First-principles data

* alpha-Ga2O3 [R-3c, #167]: revPBE theoretical smallest direct gap 2.654 eV; vs observed: smallest direct gap 5.3 eV (α (corundum))
* Bi3SbS6, free-standing 2D crystal: PW91 theoretical smallest direct gap 1.250 eV
* wurtzite LiCl, -2.4% biaxial strain in the (0001) plane: GW (G0W0@LDA) theoretical smallest direct gap 8.976 eV; vs observed: unstrained LiCl (Fm-3m): band gap 9.4 eV
* Sr2ZrTiO6 [Pmm2, #25]: HSE theoretical smallest direct gap 4.383 eV
* InGaN2 [R3m, #160], -0.5% uniaxial strain along [0001]: HSE06@PBE theoretical smallest direct gap 1.210 eV; vs observed: In0.5Ga0.5N (alloy, wurtzite, P63mc): band gap 1.75 eV (film, 295 K, optical absorption)
* PbTiO3 [Amm2, #38]: PBE+SOC theoretical smallest direct gap 2.508 eV
* thiogallate-type CdAl2Se4, +0.8% biaxial strain in the (001) plane: PBE0@PBE theoretical smallest direct gap 3.659 eV; vs observed: unstrained CdAl2Se4 (I-4): band gap 3.08 eV (13 K, optical energy gap)
* ScAlN2 [C2/m, #12], -1.6% biaxial strain in the (010) plane: B3LYP theoretical smallest direct gap 3.350 eV
* zinc-blende BP [F-43m]: GW (G0W0@PBEsol) theoretical smallest direct gap 4.292 eV; vs observed: BP (F-43m): smallest direct gap 4.25 eV (film, photo- and electroreflectance)
* Ca2TiZrO6 [P4/mmm, #123], at 8 GPa: HSE theoretical smallest direct gap 4.134 eV
* C3Sn3N8 [P-6], at 10 GPa: HSE06@PBE theoretical smallest direct gap 1.574 eV
* TaVO5 [Pm, #6]: HSE theoretical smallest direct gap 2.417 eV
* Na4SnO4 [P-1, #2], +2% uniaxial strain along [001]: PBE0@PBE theoretical smallest direct gap 4.356 eV
* 1T-SnS2: GW (G0W0@PBE) theoretical smallest direct gap 2.504 eV; vs observed: smallest direct gap 2.88 eV (optical measurement)
* PbSiC2 [P-4m2, #115]: GW (G0W0@PBE) theoretical smallest direct gap 1.777 eV
* Mg2Cd2CaZnSe6 [Cm, #8]: HSE06@PBE theoretical smallest direct gap 2.356 eV